Calculated properties

When Se (P3121) is measured, the volume is 26.10 Å³/atom (diffraction). trigonal selenium was studied in SCAN, where its mean atomic volume equals 28.2 Å3/atom. Within rev-vdW-DF2, MoPt₂Se₆ (space group P-3m1) is found to have a mean atomic volume of 21.0 Å3/atom. Within PET-OMat-S (machine-learned potential), HfSnS₄ (space group Pc) is found to have a mean atomic volume of 20.7 Å3/atom. Within GGA-PBEsol, InPb₂NbO₆ (space group P4/mmm) is found to have a mean atomic volume of 13.7 Å3/atom. Li3Si (space group Pm-3m) was studied in LAK, where its mean atomic volume equals 15.2 Å3/atom. Within rev-vdW-DF2, 1T-chromium ditelluride is found to have a mean atomic volume of 25.2 Å3/atom. KLaHfPbO₆ (space group F-43m) was studied in GGA-PBEsol, where its mean atomic volume equals 14.3 Å3/atom. ordered PdGe₀.₅Si₀.₅ (space group P4mm) was studied in GGA-PBEsol, where its mean atomic volume equals 14.7 Å3/atom. PbZnTe₂ (space group R-3m) (external pressure of 3 GPa) was studied in LDA, where its mean atomic volume equals 26.2 Å3/atom. Measurements on unstrained TiSi2 (Fddd) find a volume of 14.14 Å³/atom (diffraction). Within MACE-MPA-0 (machine-learned potential), C49-titanium disilicide ([010] axis strained uniaxially by +1%) is found to have a mean atomic volume of 14.4 Å3/atom. Ni3Ag3Al2 (space group Pmm2) was studied in PET-OMat-S (machine-learned potential), where its mean atomic volume equals 14.1 Å3/atom. In₂GaAlP₄ (space group Cm) ((001) in-plane biaxial strain of -2%) was studied in CHGNet 0.3.0 (machine-learned potential), where its mean atomic volume equals 22.9 Å3/atom. Experiment gives SiC (24-layer polytype, R3m) a volume of 10.37 Å³/atom (diffraction). Within revPBE, silicon carbide (space group P3m1) is found to have a mean atomic volume of 10.7 Å3/atom. Experimentally, MoN (P63mc) has a volume of 10.01 Å³/atom (diffraction). WC-type molybdenum mononitride (space group P-6m2) was studied in r²SCAN+rVV10, where its mean atomic volume equals 10.1 Å3/atom. Co₃Cu₅ (space group P2/m) was studied in SevenNet-0 (machine-learned potential), where its mean atomic volume equals 11.5 Å3/atom. As measured, GaAs (F-43m) has a volume of 22.59 Å³/atom (diffraction). 2H-gallium arsenide was studied in GFN1-xTB (tight binding), where its mean atomic volume equals 24.1 Å3/atom. MgGeNBi (space group P3m1) was studied in MACE-MPA-0 (machine-learned potential), where its mean atomic volume equals 22.6 Å3/atom. Within GGA-PBE, NaLiClBr (space group R3m) is found to have a mean atomic volume of 22.0 Å3/atom. Measurements on AgInS2 (I-42d) find a volume of 24.16 Å³/atom (diffraction). chalcopyrite silver indium sulfide (space group I-42d) was studied in r²SCAN, where its mean atomic volume equals 24.6 Å3/atom. Within PET-MAD-S 1.6 (machine-learned potential), KRbCd₂O₃ (space group R-3m) (external pressure of 2 GPa) is found to have a mean atomic volume of 23.6 Å3/atom. PbZrO₂Se (space group P4/mmm) was studied in PET-OMat-S (machine-learned potential), where its mean atomic volume equals 19.3 Å3/atom. Within PW91, CdMnTe₂ (space group Pmmm) is found to have a mean atomic volume of 27.0 Å3/atom. Experiment gives CaCl2 (Pnnm) a volume of 28.09 Å³/atom (diffraction). Within GGA-PBEsol, hydrophilite (calcium chloride) is found to have a mean atomic volume of 27.2 Å3/atom. Measurements on TiS2 (P-3m1) find a volume of 19.14 Å³/atom (diffraction). titanium disulfide (space group P-3m1) was studied in optB88-vdW, where its mean atomic volume equals 19.2 Å3/atom. Within PW91, Co2MoVAs4 (space group P-6m2) is found to have a mean atomic volume of 15.2 Å3/atom. Within GGA-PBEsol, Rb₂Ca₂AsSb (space group P4mm) ((001) in-plane biaxial strain of +1.5%) is found to have a mean atomic volume of 37.6 Å3/atom. Mn₂PI (space group P-6m2) was studied in PW91 (remark: not the ground state), where its mean atomic volume equals 20.8 Å3/atom. As measured, Sr2OI2 (Ibam) has a volume of 31.09 Å³/atom (173 K, diffraction). Within SevenNet-0+D3(BJ) (machine-learned potential), Sr₂OI₂ (space group Cmmm) is found to have a mean atomic volume of 30.1 Å3/atom. When Sc3InB (Pm-3m) at ambient pressure is measured, the volume is 18.96 Å³/atom (diffraction). Within r²SCAN, antiperovskite Sc3InB (space group Pm-3m) (at 3 GPa) is found to have a mean atomic volume of 19.9 Å3/atom. Within PET-OMat-S (machine-learned potential), Mg₃CuO₄ (space group Pm-3m) is found to have a mean atomic volume of 9.6 Å3/atom. As measured, FeN (F-43m) has a volume of 9.99 Å³/atom (diffraction). Within PET-MAD-S 1.6 (machine-learned potential), zinc-blende FeN (space group F-43m) is found to have a mean atomic volume of 9.2 Å3/atom. Measurements on BaPtGe (P213) find a volume of 25.59 Å³/atom (diffraction). BaPtGe (space group P213) was studied in GGA-PBEsol, where its mean atomic volume equals 25.6 Å3/atom.